RPBE run on PdPt2Ni3Ge2Si (space group Pm) finished: mean atomic volume = 14 Å³/atom
PET-OMat-S+D3(BJ) (machine-learned potential) run on ScCl₃ (space group R3̄) finished: mean atomic volume = 26 Å³/atom [measured: volume 26.11 Å³/atom (293 K, diffraction)]
DFT (PBE) run on thortveitite-type Sc₂Si₂O₇ finished: mean atomic volume = 12 Å³/atom [measured: volume 11.47 Å³/atom (diffraction)]
r2SCAN+rVV10 run on NbMoS4 (space group C2/m) finished: mean atomic volume = 19 Å³/atom
MACE-MPA-0+D3(BJ) (machine-learned potential) run on PbO (space group Pmn2₁) (remark: doubtful) finished: mean atomic volume = 18 Å³/atom [measured: PbO (P4/nmm): volume 19.83 Å³/atom (295 K, diffraction)]
MACE-MPA-0 (machine-learned potential) run on Mg₂Zn (space group C2/c) finished: mean atomic volume = 20 Å³/atom
MACE-MPA-0 (machine-learned potential) run on SrCu2Sb2 (space group P4/nmm) finished: mean atomic volume = 23 Å³/atom
SevenNet-0 (machine-learned potential) run on KLaC2O6 (space group Pmn21) finished: mean atomic volume = 14 Å³/atom
rev-vdW-DF2 run on ReAg₂Cl₆ (space group R3̄) finished: mean atomic volume = 23 Å³/atom [measured: volume 23.19 Å³/atom (293 K, diffraction)]
Stillinger-Weber (force field) run on ZnCd₃S₄ (space group P4̄3m) finished: mean atomic volume = 24 Å³/atom
r2SCAN meta-GGA run on HfTaTi₂O₈ (space group C2/m) finished: mean atomic volume = 11 Å³/atom
DFT (PBEsol) run on Ni₂CuSn (space group Ama2) finished: mean atomic volume = 13 Å³/atom [measured: Ni2CuSn (Fm-3m): volume 13.05 Å³/atom (diffraction)]
optB88-vdW run on FeCoO₄ (space group P2/m) finished: mean atomic volume = 10 Å³/atom
EAM (force field) run on NiCu₃ (space group C2/m) finished: mean atomic volume = 12 Å³/atom
SevenNet-0 (machine-learned potential) run on HfZrO₄ (space group I4₁/a) finished: mean atomic volume = 12 Å³/atom
PET-OMat-S (machine-learned potential) run on C15 LaPt₂ finished: mean atomic volume = 20 Å³/atom [measured: volume 19.58 Å³/atom (diffraction)]
PBE+D3(BJ) run on PI₃ (space group R3̄) finished: mean atomic volume = 36 Å³/atom
PBEsol+D3(BJ)-ATM run on TlGaTeS (space group R3m) finished: mean atomic volume = 26 Å³/atom
PBE+D3(BJ) run on TaS2 (space group R-3m) finished: mean atomic volume = 19 Å³/atom [measured: TaS2 (Fmm2): volume 35.06 Å³/atom (diffraction)]
r2SCAN meta-GGA run on Sr-åkermanite (Sr₂MgSi₂O₇) finished: mean atomic volume = 14 Å³/atom [measured: volume 13.81 Å³/atom (293 K, diffraction)]
DFT (PBE) run on Ru₃Rh (space group Pm3̄m) finished: mean atomic volume = 14 Å³/atom
MEAM (force field) run on Pt2Mo-type VNi₂ (space group Immm) (remark: doubtful: it relaxed to a cell whose proportions differ from the given one's by over 8%) finished: mean atomic volume = 12 Å³/atom [measured: volume 11.57 Å³/atom (diffraction)]
r2SCAN meta-GGA run on WTaGe₂Si₂ (space group F222) finished: mean atomic volume = 15 Å³/atom
PET-OMat-S (machine-learned potential) run on Cd₄Zn₄S₆TeSe (space group Fmm2) finished: mean atomic volume = 25 Å³/atom
GFN1-xTB (tight binding) run on Si₄Sn₃Ge (space group Pm) finished: mean atomic volume = 26 Å³/atom
PET-OMat-S (machine-learned potential) run on FeB-type YNi finished: mean atomic volume = 20 Å³/atom [measured: volume 20.34 Å³/atom (diffraction)]
DFT (PBEsol) run on B₂AsN (space group Cm) finished: mean atomic volume = 9 Å³/atom
SevenNet-l3i5 (machine-learned potential) run on Y₄SbAsS₃ (space group P6̄m2) finished: mean atomic volume = 27 Å³/atom
MACE-MPA-0 (machine-learned potential) run on LaYS₃ (space group P3m1) finished: mean atomic volume = 25 Å³/atom
DFT (PBEsol) run on LaNi2Ge2 (space group I4/mmm) finished: mean atomic volume = 17 Å³/atom
DFT (PBEsol) run on TaVC₂ (space group Pmm2) (remark: doubtful) finished: mean atomic volume = 10 Å³/atom
rigid-ion Morse (force field) run on ZrTi₃O₈ (space group Cmmm) finished: mean atomic volume = 11 Å³/atom